Calculated properties

GGA-PBEsol run on HfZrN2 in P-6m2 (remark: doubtful) finished: mean Fermi velocity ⟨v_F⟩ = 4.741 10⁵ m/s
GGA-PBE run on zirconium mononitride (ZrN), (10-10)-oriented slab, ~8 Å thick, outermost Zr replaced by V finished: electron work function = 3.42 eV
SevenNet-l3i5 (machine-learned potential) run on ordered Sn0.5Si0.5O2(010) slab in No. 65, film 9.8 angstroms in thickness finished: surface energy per unit area = 1.22 J/m^2
WC run on HfNbN2 in No. 187 finished: DOS near E_F (about ±0.4 eV) = 0.353 states/eV per atom
revPBE run on In5AlP3As3 in No. 156 finished: theoretical widest DOS gap near the Fermi level E_F = 0.427 eV, theoretical electronic gap between occupied and empty levels = 0.427 eV
WC run on Zr2Fe in I4/mcm, (101) surface, 8.3 Å film finished: DOS near E_F (about ±0.2 eV) = 1.277 states/eV per atom
r²SCAN run on ordered BePbAs1.5P0.5 in No. 160 finished: ΔH_f = 0.00 eV atom⁻¹
DFT-LDA run on RuCoAl2 in No. 4 finished: DOS near E_F (about ±0.2 eV) = 0.788 states/eV per atom
GGA-PBEsol run on MnBi in P63/mmc, (11-20) surface, 4.2 Å film finished: electron work function = 4.22 eV
HSE06@PBE run on CdZnTe2 in P3m1, (11-20) surface, 6.8 Å film finished: theoretical band gap E_g = 2.58 eV
GGA-PBEsol run on SrCuNiAs2(100) slab in No. 119, film 4.1 angstroms in thickness finished: electron work function = 3.69 eV
DFT-LDA run on karrooite (magnesium dititanate) in No. 63, (001) surface, film 9.9 angstroms in thickness finished: ionization potential (IP) = 6.36 eV
GGA-PBE run on SrAg2Hg in No. 63 finished: lattice parameter a = 4.872 Å, lattice parameter b = 11.21 Å, cell length c = 7.434 Å, mass density = 8.248 g/cc, ⟨d_NN⟩ = 2.987 Å, minimum nearest-neighbour distance = 2.819 Å
CHGNet 0.3.0 (machine-learned potential) run on anatase-type stannic oxide finished: atomic volume = 14.3 Å3/atom; vs experimental value: SnO2 (P42/mnm): volume 11.91 Å³/atom (diffraction)
GGA-PBEsol run on YScAlN3 in No. 10 finished: mass density = 4.965 g/cc, ⟨d_NN⟩ = 2.203 Å, lattice parameter a = 5.517 Å, lattice parameter b = 3.188 Å, cell length c = 7.714 Å, lattice angle β of the conventional cell = 90.11 °
GGA-PBEsol run on Hf2TiN3 in No. 12 finished: DOS near E_F (about ±0.4 eV) = 0.342 states/eV per atom
GGA-PBE run on PbSbAsO6 in No. 149 finished: harmonic mean of the directional hole effective masses = 0.676 m₀, G_H = 47.46 GPa, Hill-averaged Young's modulus = 123.4 GPa, ω_max(Γ) of the simulation cell = 653.5 cm^-1, alloy formation enthalpy from the P-31m parent compounds PbSb2O6 and PbAs2O6 = 12.95 meV per atom, Poisson's ratio from the Hill-averaged bulk and shear moduli = 0.300
GGA-PBE run on ordered In0.5Al0.5N(110) slab in No. 122, film 8.3 angstroms in thickness finished: EA = 4.27 eV
r²SCAN run on W2GeSi3 in P2/m, neutral Si-on-Ge antisite, 24-atom cell finished: DOS near E_F (about ±0.4 eV) = 0.120 states/eV per atom
DFT-LDA run on ordered InSe0.5S0.5 in No. 164, isolated sheet, 2 monolayers finished: electron effective mass = 0.16 m₀
PET-OMAD-S (machine-learned potential) run on TaNbC in No. 156 finished: minimum optical phonon frequency ω_min at the Γ point (imaginary modes negative) = 139.4 cm^-1
GGA-PBE run on Mg6HgSn in P4/mmm, neutral Hg-on-Sn antisite, 32-atom cell finished: DOS near E_F (about ±0.4 eV) = 0.395 states/eV per atom
GGA-PBEsol run on L11 NiCu(10-10) slab, film 5.7 angstroms in thickness (remark: doubtful) finished: magnetic moment = 0.16 μB/atom
GGA-PBEsol run on MnPt3, (111) film, about 9 Å thick, with Ta for the outermost Mn finished: theoretical band gap E_g = 0.00 eV